DFT results

Q: What does optB86b-vdW give for NaSr2OsS6 (Fm-3m) (at p = 6 GPa)?
A: The density of states within about 0.2 eV of the Fermi level is 0.774 states/eV per atom.

Q: What does HSE06 hybrid DFT give for hexagonal antiperovskite Ba3NBi?
A: The calculated band gap is 1.24 eV.

Task: estimate the DFT (PBE) result for MoFeCuZn (P4mm).
Answer: density of states within about 0.2 eV of the Fermi level 0.606 states/eV per atom, mean Fermi velocity 3.488 10⁵ m/s, spin polarisation near the Fermi level -36.00 % and largest spin moment on one atom 2.460 μB

Task: estimate the r2SCAN meta-GGA result for Ge4SSe3 (P4/mmm).
Answer: lattice constant a 3.936 Å, lattice constant c 11.12 Å, density 5.392 g/cm³ and mean distance to the nearest neighbour 2.747 Å

Q: What does PBE+U give for CoMn3O7 (R-3)?
A: The largest spin moment on one atom is 3.160 μB.

Task: estimate the DFT (PBE) result for CuRu3Al2 (P-3m1) (on the lattice of NbRu3Al2).
Answer: resistivity times mean free path, ρλ (along c) 9.631 10⁻¹⁶ Ω m²

Task: estimate the DFT-LDA result for SnSi3O8 (C2).
Answer: formation energy -2.74 eV/atom

Q: What does LAK give for rhenium ditelluride (P-3m1) (remark: doubtful: it includes the strain energy of another functional's geometry)?
A: The formation energy is 0.19 eV/atom.

Task: estimate the HSE06@PBE result for Cd6S5Se (P3m1).
Answer: calculated smallest direct gap 1.622 eV

Q: What does DFT-LDA give for B2 TiNi (Pm-3m)?
A: The volume is 12.7 Å³/atom.
Measurements on TiNi (P21/m) find a volume of 13.64 Å³/atom (diffraction).

Task: estimate the DFT (PBEsol) result for NbPS (Immm) (uniaxially strained by +1.5% along [100], zero transverse strain).
Answer: calculated band gap 0.00 eV
Experiment gives unstrained NbPS (Immm) a band gap of 0 eV (a metal, no gap).

Q: What does PBE+U give for K4CdMn3F12 (Cmmm)?
A: The formation energy is -2.95 eV/atom.

Q: What does DFT (PBE) give for CaGe2SiS5 (Cm)?
A: The formation energy is -0.62 eV/atom.

Task: estimate the PBE+D3(BJ) result for ScSbSeTe2 (C2/m).
Answer: formation energy -0.76 eV/atom

Q: What does PET-OMat-S (machine-learned potential) give for NiAs-type manganese monotelluride (remark: doubtful: it relaxed to a cell whose proportions differ from the given one's by over 8%)?
A: The volume is 23.3 Å³/atom.
As measured, MnTe (P63/mmc) has a volume of 26.62 Å³/atom (diffraction).

Task: estimate the DFT (PBE) result for ordered PbZr0.5Ti0.5O3 (P4/mmm).
Answer: density 7.911 g/cm³, mean distance to the nearest neighbour 2.162 Å, lattice constant a 4.100 Å, lattice constant c 8.111 Å and mean distance from the Pb site to its 12 nearest neighbours 2.889 Å